PBE+U predicts that SrV2F10 (C2) has a length of lattice vector a of 9.439 Å, a lattice constant b of 6.980 Å, a length of lattice vector c of 7.708 Å and a cell angle beta (conventional cell) of 115.3 °. DFT-r2SCAN gives PdAu$_3$ (#139) ([001] axis strained uniaxially by -1.5%) a length of lattice vector a of 4.157 Å, a length of lattice vector c of 7.807 Å, a crystallographic density D$_x$ of 17.16 g/cc, an average distance from each atom to its closest neighbor of 2.851 Å, a distance from palladium to the closest atom in its first coordination shell of 2.851 Å and a longest Pd bond length in the first coordination shell of 2.940 Å. DFT-PBE predicts that aluminum antimonide (AlSb) (#59) (+0.8% (100) biaxial strain) has a length of lattice vector a of 4.018 Å, a lattice constant b of 5.729 Å, a length of lattice vector c of 4.169 Å, a crystallographic density D$_x$ of 5.146 g/cc, an average distance from each atom to its closest neighbor of 2.879 Å and a distance from aluminum to the closest atom in its first coordination shell of 2.879 Å. As measured, unstrained AlSb (zincblende, F-43m) has a density of 4.25 g/cm³. DFT-PBEsol gives GeScInSe4 (I-4m2) a length of lattice vector a of 5.473 Å, a length of lattice vector c of 10.94 Å, a crystallographic density D$_x$ of 5.555 g/cc, an average distance from each atom to its closest neighbor of 2.694 Å, a distance from indium to the closest atom in its first coordination shell of 2.737 Å and a longest In bond length in the first coordination shell of 2.782 Å. DFT-PBEsol predicts that Ga$_2$AlP$_2$As (#156) (external pressure of 4 GPa) has a length of lattice vector a of 3.843 Å, a length of lattice vector c of 9.425 Å, a crystallographic density D$_x$ of 4.178 g/cc, an average distance from each atom to its closest neighbor of 2.338 Å, a distance from arsenic to the closest atom in its first coordination shell of 2.382 Å and a longest As bond length in the first coordination shell of 2.410 Å. DFT-PBEsol gives titanium aluminum oxide (TiAlO3) (R3c) ([1-100] axis strained uniaxially by +3%) a length of lattice vector a of 5.058 Å, a length of lattice vector c of 13.27 Å, a crystallographic density D$_x$ of 4.259 g/cc, an average distance from each atom to its closest neighbor of 1.899 Å, a distance from titanium to the closest atom in its first coordination shell of 1.995 Å and a longest Ti bond length in the first coordination shell of 2.114 Å. DFT-PBEsol gives GeSiO4 (Cmmm) a length of lattice vector a of 6.062 Å, a lattice constant b of 6.129 Å, a length of lattice vector c of 2.785 Å, a crystallographic density D$_x$ of 5.286 g/cc, an average distance from each atom to its closest neighbor of 1.809 Å and a distance from oxygen to the closest atom in its first coordination shell of 1.799 Å. r2SCAN+D3(BJ) gives CdGa$_2$Bi$_2$ (#65) a length of lattice vector a of 3.391 Å, a lattice constant b of 24.92 Å, a length of lattice vector c of 3.091 Å, a crystallographic density D$_x$ of 8.515 g/cc and an average distance from each atom to its closest neighbor of 2.854 Å. DFT-PBE predicts that SnGeSi$_2$O$_8$ (#10) ([010] axis strained uniaxially by +1%) has a length of lattice vector a of 4.421 Å, a lattice constant b of 2.918 Å, a length of lattice vector c of 8.894 Å, a crystallographic density D$_x$ of 5.435 g/cc, an average distance from each atom to its closest neighbor of 1.840 Å and a distance from tin to the closest atom in its first coordination shell of 2.020 Å. DFT-PBEsol gives wurtzite magnesium telluride (-3% (0001) biaxial strain) a length of lattice vector a of 4.425 Å, a length of lattice vector c of 7.617 Å, a crystallographic density D$_x$ of 3.905 g/cc, an average distance from each atom to its closest neighbor of 2.754 Å, a distance from magnesium to the closest atom in its first coordination shell of 2.754 Å and a longest Mg bond length in the first coordination shell of 2.781 Å. In the lab, unstrained MgTe (P63mc) shows a = 4.54, c = 7.395 Å. In the lab, unstrained MgTe (wurtzite, P63mc) shows a density of 3.85 g/cm³. DFT-PBEsol gives CsCl-type CaCd a length of lattice vector a of 3.773 Å, a crystallographic density D$_x$ of 4.715 g/cc and an average distance from each atom to its closest neighbor of 3.268 Å. Experimentally, CaCd (Pm-3m) has a = 3.83 Å (bcc). DFT-PBEsol gives Rb$_2$Ni$_3$S$_4$ (#69) a length of lattice vector a of 5.808 Å, a lattice constant b of 9.859 Å, a length of lattice vector c of 13.57 Å, a crystallographic density D$_x$ of 4.062 g/cc, an average distance from each atom to its closest neighbor of 2.443 Å and a distance from sulfur to the closest atom in its first coordination shell of 2.179 Å. Measurements on it find a = 5.875, b = 9.926, c = 13.649 Å (powder XRD, on the paper's own axes). DFT-PBE gives HfZr (#187) a length of lattice vector a of 3.215 Å, a length of lattice vector c of 5.121 Å, a crystallographic density D$_x$ of 9.769 g/cc and an average distance from each atom to its closest neighbor of 3.163 Å. PBE+U predicts that Ba5EuGe6Si2 (Cmmm) has a length of lattice vector a of 11.64 Å, a lattice constant b of 12.06 Å and a length of lattice vector c of 12.22 Å. DFT-PBEsol predicts that Ti$_4$C$_3$N (#166) (+2.4% (0001) biaxial strain) has a length of lattice vector a of 3.096 Å, a length of lattice vector c of 29.23 Å, a crystallographic density D$_x$ of 4.960 g/cc, an average distance from each atom to its closest neighbor of 2.147 Å, a distance from nitrogen to the closest atom in its first coordination shell of 2.174 Å and a longest N bond length in the first coordination shell of 2.174 Å. DFT (LDA) gives Ga$_2$PAs (#6) a length of lattice vector a of 6.736 Å, a lattice constant b of 3.892 Å, a length of lattice vector c of 9.530 Å, a crystallographic density D$_x$ of 4.892 g/cc, an average distance from each atom to its closest neighbor of 2.364 Å and a cell angle beta (conventional cell) of 90.02 °.